First-principles data

When kesterite-type ZnCu2GeS4 is calculated with DFT (PBEsol), the length of lattice vector a is 5.267 Å and the lattice parameter c is 10.481 Å. Measurements on it find a = 5.342, c = 10.51 Å (X-ray diffraction).
When alpha-Ti3SiC2 is calculated with r2SCAN0, the volume is 11.8 A^3/atom. When it is measured, the volume is 11.89 Å³/atom (diffraction).
We ran DFT (r2SCAN) on orthorhombic ZnSiN2 (space group Pna21) and found that its cohesive energy E_coh is 4.90 eV/atom.
When perovskite ScPrO3 is calculated with DFT-LDA (remark: of the electrons alone, at long wavelengths), the index of refraction is 2.24 and the birefringence is 0.0578. In experiments on ScPrO3 (Pnma), the refractive index is 2.2 (film, ellipsometry at 400 nm).
We ran SCAN on orthorhombic PdS2 (space group Pbca) and found that its formation enthalpy is -0.35 eV/atom. When it is measured, the formation enthalpy is -78 kJ/mol (give or take 0.044, at 298 K).
When T′-CuNd2O4 (space group I4/mmm) is calculated with r2SCAN+D4 (remark: without LO-TO splitting), the highest phonon wavenumber at q = 0 (without LO–TO splitting) is 518 1/cm. When CuNd2O4 (I4/mmm) is measured, the highest zone-centre phonon is 511 cm⁻¹ (tetragonal T' structure, single crystal, infrared reflectivity).
When WOCl4 (space group I4) is calculated with BEEF-vdW, with its ensemble's spread, the formation enthalpy is -1.32 eV/atom. Measurements on it find a formation enthalpy of -671.11 kJ/mol (single crystal, 298.15 K, solution calorimetry).
When BaTi4O9 (space group Pmmn) is calculated with PBE+D3, the total (electronic + ionic) dielectric constant is 55.4. When it is measured, the static permittivity is 38 (polycrystal, microwave measurement at 6-7 GHz).